rhombohedral Mg₂Ga₂O₅ (R3m) was studied in LDA, where its average volume per atom equals 10.6 Å³/atom.
monoclinic PbScO₂F (P2₁/m) was studied in GGA-PBEsol, where its average volume per atom equals 15.4 Å³/atom.
tetragonal ordered W₀.₆₂₅Mo₀.₃₇₅ (P4̄m2) was studied in EAM (force field), where its average volume per atom equals 16.6 Å³/atom.
TaNbCTe2 (C2/m) was studied in rVV10, where its average volume per atom equals 20.7 Å³/atom.
WSn2S5Te (P3m1) was studied in HSE06+D3(BJ), where its average volume per atom equals 20.4 Å³/atom.
orthorhombic Cu₂ZnSnS₂Te₂ (Fmm2) (under 8 GPa) was studied in PET-OMat-S (machine-learned potential), where its average volume per atom equals 22.0 Å³/atom.
tetragonal ZrAlSe (P4/nmm) was studied in LDA, where its average volume per atom equals 18.8 Å³/atom.
rhombohedral CuAuO₂ (R3̄m) was studied in GGA-PBEsol, where its average volume per atom equals 14.0 Å³/atom.
In the lab, unstrained Cu3N (Pm-3m) shows a volume of 13.87 Å³/atom (diffraction). Within HSE, anti-ReO3 copper nitride (+1.6% (110) biaxial strain) is found to have an average volume per atom of 14.1 Å³/atom.
Within PET-OMat-S (machine-learned potential), orthorhombic CrTiHfN₃ (Imm2) is found to have an average volume per atom of 10.2 Å³/atom.
Within HSEsol, L12 CrPd3 (Pm-3m) (remark: not the ground state) is found to have an average volume per atom of 14.5 Å³/atom.
Within r²SCAN, cubic Nb₆NiPt (Pm3̄) is found to have an average volume per atom of 16.8 Å³/atom.
Within r²SCAN, Zn2CdS2Se (Cmc21) is found to have an average volume per atom of 22.3 Å³/atom.
trigonal Al₂B (P3̄m1) was studied in r2SCAN+SOC, where its average volume per atom equals 12.6 Å³/atom.
double perovskite Sr2AlTaO6 (Fm-3m) (+2% biaxial strain in the (110) plane) was studied in PET-OMat-S+D3(BJ) (machine-learned potential), where its average volume per atom equals 12.2 Å³/atom.
Within HSE, TiNbWAl9 (Fmm2) is found to have an average volume per atom of 15.3 Å³/atom.
In experiments on SiAs2 (Pa-3), the volume is 18.21 Å³/atom (diffraction). Within PET-OMAD-S (machine-learned potential), pyrite-type silicon diarsenide is found to have an average volume per atom of 18.3 Å³/atom.
tetragonal Al₂SbBi (I4̄2d) was studied in GGA-PBEsol, where its average volume per atom equals 30.5 Å³/atom.
orthorhombic La₂Sc₃P₄As (Imm2) (+1.6% (010) biaxial strain) was studied in r²SCAN, where its average volume per atom equals 23.5 Å³/atom.
Within GGA-PBEsol, cubic BeMg₃S₄ (P4̄3m) is found to have an average volume per atom of 20.2 Å³/atom.
L12 NiAu₃ (Pm3̄m) was studied in WC, where its average volume per atom equals 15.8 Å³/atom.
rhombohedral CdHfN₂ (R3̄m) (-0.8% (0001) biaxial strain) was studied in r²SCAN, where its average volume per atom equals 12.5 Å³/atom.
trigonal Si₅C (P3m1) was studied in MEAM (force field), where its average volume per atom equals 16.9 Å³/atom.
Within PET-OMat-S (machine-learned potential), MgPd5 (Cmmm) (at 4.5 GPa) is found to have an average volume per atom of 15.0 Å³/atom.
Within r²SCAN, tetragonal ordered Cs₀.₅Na₀.₅MgAs₀.₂₅P₀.₇₅ (I4mm) is found to have an average volume per atom of 27.8 Å³/atom.
monoclinic MgCu₂In₂S₅ (Cm) (+4.5% (010) biaxial strain) was studied in PET-OMAD-S+D3(BJ) (machine-learned potential), where its average volume per atom equals 21.5 Å³/atom.
tetragonal Ca₂PtNiN (P4/mmm) was studied in MACE-MPA-0 (machine-learned potential), where its average volume per atom equals 17.7 Å³/atom.
Experiment gives BAs (F-43m) a volume of 13.63 Å³/atom (diffraction). cubic BAs (F-43m) was studied in GGA-PBEsol, where its average volume per atom equals 13.6 Å³/atom.
Within GGA-PBEsol, orthorhombic Ti₂Mo₂C₃N (Cmmm) is found to have an average volume per atom of 9.9 Å³/atom.
As measured, KO (Cmce) has a volume of 19.10 Å³/atom (diffraction). Within GGA-PBEsol, hexagonal potassium peroxide (KO) (P6̄2m) is found to have an average volume per atom of 17.7 Å³/atom.
Within LDA+SOC, cubic Rh₂CuPb (Fm3̄m) is found to have an average volume per atom of 14.7 Å³/atom.
Within r²SCAN, tetragonal PdCu₂Al₃ (P4/mmm) is found to have an average volume per atom of 13.4 Å³/atom.